DFT results

C2/c FeSiO3 clinopyroxene
functional: r2SCAN+U
mass density: 3.93 g/cm³
observed: FeSiO3 (ferrosilite, orthorhombic, Pbca): density = 3.96 g/cm³

hexagonal Hg3AsSe4Br (space group P63mc)
functional: hybrid DFT (HSE06)
calculated Eg^dir: 2.19 eV

orthorhombic HfSnSeS2 (space group Pnma)
functional: DFT (r2SCAN)
V/N: 25.8 Å3/atom

monoclinic TaRuIrSi (space group C2/m)
functional: DFT (r2SCAN)
net spin moment: 0.00 μB/atom

tetragonal Ag2BaGaTe4 (space group I-42m)
functional: DFT (r2SCAN)
V/N: 31.9 Å3/atom

tetragonal HfTi2Mo2 (space group I4/mmm)
functional: DFT (PBE)
formation energy from the elements: -0.04 eV/atom

triclinic Ca2CoFeO6 (space group P-1)
functional: r2SCAN+U
net spin moment: 0.70 μB/atom

trigonal Gd2AsF3 (space group P-3m1)
functional: DFT (r2SCAN)
mass density: 7.87 g/cm³
signed distance to the hull of all other phases (positive above): 132 meV per atom
cohesive energy of the solid: 5.65 eV/atom

cubic La3Ga (space group Pm-3m)
functional: DFT (r2SCAN)
bulk modulus B: 41 GPa

Al7CrO10(OH)4 (space group P1)
functional: r2SCAN+U
formation energy from the elements: -2.75 eV/atom

Hg2As3I (space group C2/c)
functional: r2SCAN+D4
formation energy from the elements: -0.13 eV/atom

cubic CsCoO2 (space group F-43m)
functional: r2SCAN+U
largest site-resolved magnetic moment: 2.92 Bohr magnetons
saturation magnetic polarisation Js: 0.15 T
energy advantage of parallel spin alignment over the best alternative arrangement: -277 meV per magnetic atom
observed: CsCoO2 (Cmce): ordered moment = 2.628 μB (for Co, 300 K, neutron powder diffraction)

tetragonal RbMn2SbTe (space group I4mm)
functional: r2SCAN+rVV10
V/N: 29.6 Å3/atom

trigonal ordered Ba0.5Ca1.5SiO4 (space group P-3m1)
functional: DFT (r2SCAN)
V/N: 13.7 Å3/atom

rhombohedral Ba2PBr (space group R-3m)
functional: r2SCAN+rVV10
mass density: 4.34 g/cm³
cohesive energy of the solid: 4.22 eV/atom
observed: density = 4.33 g/cm³ (anti-α-NaFeO2 type)

monoclinic Al(OH)F2 (space group C2/m)
functional: DFT (r2SCAN)
mass density: 2.50 g/cm³
signed distance to the hull of all other phases (positive above): 23 meV per atom
cohesive energy of the solid: 5.02 eV/atom

BiCrOS2 (space group Pnma)
functional: DFT (PBE)
largest site-resolved magnetic moment: 2.29 Bohr magnetons
saturation magnetic polarisation Js: 0.00 T
energy advantage of parallel spin alignment over the best alternative arrangement: -20 meV per magnetic atom

rhombohedral Rb2Sn(CO3)2 (space group R-3m)
functional: DFT (r2SCAN)
V/N: 15.7 Å3/atom

monoclinic BeSiN2 (space group Cm)
functional: hybrid DFT (HSE06)
calculated Eg^dir: 5.30 eV

MgNbO3F (space group Pc)
functional: DFT (r2SCAN)
net spin moment: 0.00 μB/atom

rhombohedral Tl3BiSe3 (space group R3m)
functional: hybrid DFT (HSE06)
calculated bandgap: 1.33 eV

Sr3Sm2Zr4F28 (space group Cm)
functional: PBE0
remark: 4f levels left out
calculated Eg^dir: 8.27 eV

Li2NiZrO4 (space group I-4m2)
functional: DFT (r2SCAN)
mass density: 4.96 g/cm³
signed distance to the hull of all other phases (positive above): 11 meV per atom
cohesive energy of the solid: 5.61 eV/atom

cubic Cu4MnSe4 (space group P-43m)
functional: DFT (r2SCAN)
V/N: 19.4 Å3/atom